{"compound": "CdAlSbS", "space_group": "No. 160", "method": "r²SCAN+rVV10", "volume per atom [Å³ per atom]": 27}
{"compound": "Tl₃Cu₃Ta₂S₈", "space_group": "No. 5", "method": "r²SCAN+rVV10", "volume per atom [Å³ per atom]": 24}
{"compound": "Ga₂Si₂O₇", "space_group": "No. 12", "method": "DFT-r2SCAN", "volume per atom [Å³ per atom]": 10}
{"compound": "LaIr₂As₂", "space_group": "No. 129", "method": "rev-vdW-DF2", "volume per atom [Å³ per atom]": 19}
{"compound": "Zn₃BeS₄", "space_group": "No. 121", "method": "DFT-HSE06", "volume per atom [Å³ per atom]": 18}
{"compound": "Nb₃S₂", "space_group": "No. 139", "method": "vdW-DF-cx", "volume per atom [Å³ per atom]": 17}
{"compound": "Y₂BC₂", "space_group": "No. 139", "method": "optB86b-vdW", "volume per atom [Å³ per atom]": 14}
{"compound": "Ta₂NbC₂", "space_group": "No. 15", "method": "DFT-r2SCAN", "volume per atom [Å³ per atom]": 13}
{"compound": "C15b YMgNi₄", "method": "DFT-PBEsol", "volume per atom [Å³ per atom]": 14}
{"compound": "CdZnGe₂As₄", "space_group": "No. 82", "method": "vdW-DF-cx", "volume per atom [Å³ per atom]": 24}
{"compound": "strontium tellurate", "space_group": "No. 14", "measured": "SrTeO4 (Pbcn): volume = 15.40 Å³/atom (295 K, diffraction)", "method": "r²SCAN+rVV10", "volume per atom [Å³ per atom]": 15}
{"compound": "Li₄HgBi₃", "space_group": "No. 123", "method": "r²SCAN+rVV10", "volume per atom [Å³ per atom]": 22}
{"compound": "TaV₂C₂", "space_group": "No. 166", "method": "DFT-r2SCAN", "volume per atom [Å³ per atom]": 11}
{"compound": "Ag₂CuSbTe₄", "space_group": "No. 121", "method": "DFT-r2SCAN", "volume per atom [Å³ per atom]": 31}
{"compound": "CaZnSe₂", "space_group": "No. 31", "method": "r²SCAN+rVV10", "volume per atom [Å³ per atom]": 24}
{"compound": "lanthanum zirconate pyrochlore", "measured": "volume = 14.35 Å³/atom (diffraction)", "method": "DFT-HSE06", "volume per atom [Å³ per atom]": 14}